Simulation summary

## K2TeO3 (P-3)
HSE06@PBE results
calculated band gap: 4.8 eV

## rock-salt ZrN
SCAN results
volume per atom: 12 Å3/atom
observed: volume 11.99 Å³/atom (diffraction)

## NaLiTaNbO6 (R3), uniaxial [0001] strain of +2.4%
PBE results
volume per atom: 13 Å3/atom

## Al2AsSb (P3m1)
PBEsol results
lowest Γ-point phonon frequency excluding acoustic modes (imaginary reported as negative): 52.16 cm^-1

## SnCl3 (P-31m)
LDA results
ΔEf: -1.1 eV per atom

## Ca3MnO4 (C2/m), +1% (010) biaxial strain
rigid-ion Morse (force field) results
volume per atom: 13 Å3/atom

## PNbS4 (I-4)
PBEsol results
ΔEf: -0.3 eV per atom

## chalcopyrite CuGaTe2, uniaxial [001] strain of -1.5%
PET-MAD-S 1.6 (machine-learned potential) results
volume per atom: 27 Å3/atom

## YLuAl2O6 (I-42m), 20 GPa
PBE0@PBE results
calculated band gap: 6.4 eV

## In3Ga2Sb5 (R3m)
PBEsol results
average DOS within approximately ±0.2 eV of the Fermi level: 0.036 states/eV per atom

## RuMoN2 (R-3m)
rev-vdW-DF2 results
average DOS within approximately ±0.2 eV of the Fermi level: 0.733 states/eV per atom
mean Fermi velocity ⟨vF⟩: 4.479 10⁵ m/s

## Sr4PdO6 (R-3c), keeping the Ca4PdO6 lattice
PBE results
static relative permittivity: 12

## SiCO4 (Cmmm)
r2SCAN+rVV10 results
volume per atom: 7 Å3/atom

## Si (C2/m), +1.6% biaxial strain in the (001) plane
r2SCANh results
remark: doubtful: the step to a band edge, which was taken from another method's bands, may not hold here
calculated band gap: 0.7 eV
observed: unstrained Si (diamond cubic, Fd-3m): band gap 1.12 eV (300 K, absorptance spectroscopy with Tauc analysis)

## zinc-blende GaP (F-43m)
PBE results
static relative permittivity: 13
observed: static permittivity 11.1 (zincblende, 298 K)

## SnSiO4 (P-6m2)
LAK results
remark: doubtful: it includes the strain energy of another functional's geometry
ΔEf: -2.2 eV per atom

## Sc3InN4 (Pm-3m)
LDA results
volume per atom: 11 Å3/atom

## cubic double perovskite Ba2BiSbO6
r2SCAN results
hole effective mass (harmonic mean over directions): 0.645 m₀

## TiSi4C5 (R3m), 2 GPa
GFN1-xTB (tight binding) results
electron effective mass m*: 2.21 m₀

## alpha-PbO (P4/nmm)
LDA results
volume per atom: 19 Å3/atom
observed: volume 19.83 Å³/atom (295 K, diffraction)

## LuLaRu6Si4 (P6/mmm), -3% (0001) biaxial strain
PET-OMAD-S (machine-learned potential) results
elastic strain energy: 20.33 meV/atom
average in-plane stress (tensile positive): -7.449 GPa

## Ta3AlC2 (P63/mmc)
LDA results
average DOS within approximately ±0.4 eV of the Fermi level: 0.197 states/eV per atom

## Ba3Hf2SnO9 (P4/mmm), 4 GPa
r2SCAN results
cell parameter a: 4.129 Å
c lattice constant: 12.34 Å
crystal density: 8.146 g/cm3
average nearest-neighbour interatomic distance: 2.228 Å
⟨dNN⟩ (Hf site, 6-fold coordination): 2.064 Å

## La2Au4AgAl (R-3m)
optB86b-vdW results
average DOS within approximately ±0.2 eV of the Fermi level: 0.512 states/eV per atom

## PtRu6CuAl8 (Pmmm)
LDA results
crystal density: 8.595 g/cm3
average nearest-neighbour interatomic distance: 2.535 Å
cell parameter a: 3.001 Å
lattice constant b: 5.965 Å
c lattice constant: 11.66 Å
⟨dNN⟩ (Ru site, 8-fold coordination): 2.553 Å

## Sc2InAlO6 (R3)
PBE results
ΔEf: -2.8 eV per atom

## InTe, freestanding sheet
HSE06@PBE results
electron affinity (EA): 3.5 eV

## Hf2ZrTaSe8 (P2/m)
PBE results
remark: doubtful
average DOS within approximately ±0.4 eV of the Fermi level: 0.266 states/eV per atom

## MgSn3Zn2O6 (Pm), -1.5% biaxial strain in the (001) plane
PBE+D3(BJ) results
volume per atom: 15 Å3/atom

## MnAs (Pnma)
revPBE results
remark: doubtful
average DOS within approximately ±0.4 eV of the Fermi level: 0.556 states/eV per atom
spin polarisation in the vicinity of the Fermi level: -5.88 %
largest atomic spin magnetic moment: 3.413 μ_B
observed: MnAs (NiAs type, P63/mmc): ordered moment 3.5 μB (powder, for Mn, 130 K, magnetic form factor extrapolated to zero scattering vector, neutron diffraction)

## LaPtSn (P-62m)
rSCAN results
remark: doubtful
average DOS within approximately ±0.2 eV of the Fermi level: 0.277 states/eV per atom

## SnGeBi4S8, freestanding sheet
LDA results
ionisation energy: 5.9 eV